Simulation summary

Compound  Space group  System  experiment  Functional  Remark  Result
wurtzite AlP  P63mc  S substituting for P, 12.5% S  -  PBE  -  length of lattice vector a 3.900 Å; length of lattice vector c 6.310 Å; mean distance between the dopant and its 4 nearest neighbours 2.449 Å; change in cell volume per atom -0.299 %
HfZr2TiSO7  C2  -  -  WC  -  calculated bandgap energy 1.81 eV
GeSi5C2  R3m  (11-20) face, 4.9 Å film  -  PBEsol  -  surface energy per unit area 1.14 J/m²
BPSO3  P1  -  -  PBEsol  -  atomic volume 12.8 Å³ per atom
GaAlPSb  P2221  -  -  r²SCAN  -  B0 68 GPa
Fe2CoNi  P4/mmm  (110) surface, 4.1 Å film  -  LDA  -  magnetic moment per atom 2.01 μ_B/atom
PbCd2Sn2S5 (lead cadmium tin sulfide)  I4/mmm  -  -  PBEsol  -  atomic volume 23.4 Å³ per atom
lutecium (Lu)  P63/mmc  (0001) face, 16.4 Å film  -  r²SCAN  doubtful: it includes the strain energy of another functional's geometry  surface energy per unit area 1.28 J/m²
SbAs3  R-3m  -  -  PBE  -  calculated bandgap energy 0.00 eV
Cd3PbSe4 (cadmium lead selenide)  Pm-3m  -  -  PBE  -  ρ 7.072 g/cm^3; mean nearest-neighbour distance 2.934 Å; length of lattice vector a 5.867 Å; average bond length from Pb to its 6 closest atoms 2.934 Å; average bond length from Cd to its 6 closest atoms 2.934 Å
Al2Cl3F3  Fmmm  -  -  PBEsol  doubtful: the cell and its end members may not have kept one structure  mixing energy relative to AlF3 and AlCl3 in the Pm-3m structure 78.33 meV/atom
HfZrGeSi3  C2  -  -  r²SCAN  -  average DOS within approximately ±0.4 eV of the Fermi level 0.294 states/eV per atom
zinc-blende cadmium(II) selenide  -  -  CdSe (P63mc): volume = 28.05 Å³/atom (diffraction)  r²SCAN  -  atomic volume 28.8 Å³ per atom
gallium(III) antimonide (GaSb)  I-4m2  (100) face, 16.3 Å film  GaSb (F-43m): work function = 4 eV (single crystal, (100) face, p-type)  PBEsol  -  vacuum work function 4.26 eV
LiMg3Ag4  Im-3m  neutral Ag vacancy, 32-atom cell, from the pure elements  -  PET-MAD-S 1.6 (machine-learned potential)  -  formation energy E_f 0.66 eV
GeSi2N4  P21/m  neutral N self-interstitial (N_i), 28-atom cell, from the pure elements  -  r²SCAN  doubtful: it includes the strain energy of another functional's geometry  formation energy E_f 4.93 eV
2H-SnS2  P-3m1  sheet, 2 layers  -  PBE+D3(BJ)  -  hole eff. mass (directional harmonic avg.) 0.451 m₀
nickel hexathiohypodiphosphate (NiPS3)  C2/m  -  band gap = 1.6 eV  LDA  not the ground state  calculated bandgap energy 0.00 eV
intermetallic NiAgCu2Al2  P4mm  (110) face, 6.4 Å film  -  PBE  doubtful  average DOS within approximately ±0.2 eV of the Fermi level 0.393 states/eV per atom
Zn2SnGeO6  R3  -  -  LDA  -  shear modulus (VRH average) 54.63 GPa; Hill-averaged Young's modulus 149.3 GPa; c11 346.8 GPa; c12 169.8 GPa
CoNiSi2 (cobalt nickel silicide)  Pmc21  (010) face, 17.3 Å film  -  LDA  doubtful: it includes the strain energy of another functional's geometry  surface energy per unit area 3.64 J/m²
GaFe3O6 (gallium iron oxide)  R3  -  -  r²SCAN+rVV10  -  average DOS within approximately ±0.4 eV of the Fermi level 0.526 states/eV per atom; spin polarization around the Fermi energy -36.05 %; largest local spin magnetic moment μ_spin 3.975 μ_B
alpha-Ga2O3  R-3c  (0001) surface, 4.5 Å film  -  PBEsol  -  mean nearest-neighbour distance 1.824 Å; separation of the film's two opposite outermost atomic planes 2.787 Å; smallest interatomic separation 1.786 Å
SrIrO3 (strontium iridium oxide)  Cmcm  neutral O vacancy defect (Vac_O) (4-fold site), 30-atom cell, from the pure elements  -  RPBE  doubtful: it includes the strain energy of another functional's geometry  formation energy E_f 3.41 eV
Hf4Ti4C5 (hafnium titanium carbide)  C2/m  -  -  SevenNet-l3i5 (machine-learned potential)  -  atomic volume 14.0 Å³ per atom
intermetallic CoNiCu  P3m1  (11-20) face, 3.8 Å film  -  PBE  -  vacuum work function 4.39 eV
HfTiV2O8  Pm  -  -  MACE-MPA-0 (machine-learned potential)  -  transverse sound velocity vt of the polycrystalline aggregate 2.533 km s⁻¹; Debye temperature ΘD from the average sound velocity 324.5 K
Sn2SiGe3N8  Pm  -  -  PBEsol  -  static relative permittivity 12.4
Re7B3 (rhenium boride)  P63mc  -  -  PBE  -  average DOS within approximately ±0.4 eV of the Fermi level 0.510 states/eV per atom
Zn5S2Se2Te  Imm2  -  -  r²SCAN+D3(BJ)  doubtful: it includes the strain energy of another functional's geometry  formation energy from the elements -0.81 eV/atom
wurtzite SiGe  -  (11-20) face, 11.9 Å film, hydrogen-capped  Si0.5Ge0.5 (alloy, amorphous): optical gap = 1.45 eV (film, hydrogenated a-Si,Ge:H, about 50 at.% Ge, glow discharge, Tauc plot)  PBE  -  calculated bandgap energy 1.17 eV
W3Ge2Si4  Fmm2  (010) surface, 13.9 Å film  -  PBE  -  surface energy per unit area 1.89 J/m²